We ran SCAN on Sn2GeSi5 (Cmm2, orthorhombic) (remark: doubtful: it includes the strain energy of another functional's geometry) and found that its formation energy is 0.13 eV/atom. We ran PBEsol on Ni3Cu3Sn2 (Pm, monoclinic) (under uniaxial strain of -1% in the [100] direction) and found that its atomic volume is 13.0 Å³/atom. We ran PBE+U on CaMn3Pt4O12 (Immm, orthorhombic) and found that its maximum local spin moment is 4.500 Bohr magnetons. When rutile SnO2 (P42/mnm, tetragonal) is calculated with HSE06, the calculated E_g^dir is 2.356 eV. As measured, SnO2 (P42/mnm) has a band gap of 3.3 eV (powder, diffuse-reflectance absorption edge). We ran PBE on NbWO4 (Cmmm) (+0.8% biaxial strain in the (001) plane) and found that its calculated band gap E_g is 0.00 eV. We ran PBE on MgZnO2 (R-3m) (R-3m order with 38% unlike pairs) and found that its formation energy is -2.01 eV/atom. We ran PBE on InGa5P5As (P3m1, trigonal) and found that its atomic volume is 22.2 Å³/atom. We ran PBE on Ta3NbCo8 (R3m, rhombohedral) ((0001) in-plane biaxial strain of +3%) and found that its lattice parameter a is 4.894 Å, its c-axis length is 22.80 Å, its density is 11.66 g/cm^3, its average distance from each atom to its closest neighbor is 2.490 Å, its smallest first-neighbour distance of niobium is 2.738 Å and its maximum first-shell bond length around niobium is 2.953 Å. We ran EAM (force field) on Co4AgCu3 (I4/mmm, tetragonal) and found that its elastic stiffness c44 is 72.18 GPa and its Poisson's ratio from the Hill-averaged bulk and shear moduli is 0.345. When Hf3SnO8 (C222) is calculated with LAK (remark: doubtful), the hole eff. mass (directional harmonic avg.) is 3.043 m0. We ran RPBE on CrTiNbN3 (P-3m1, trigonal) and found that its average DOS within approximately ±0.4 eV of the Fermi level is 0.432 states/eV per atom, its spin polarisation near the Fermi level is -1.33 % and its maximum local spin moment is 2.296 Bohr magnetons. We ran r²SCAN+rVV10 on LaGd3S6 (P3m1) (remark: doubtful: it includes the strain energy of another functional's geometry) and found that its formation energy is -2.38 eV/atom.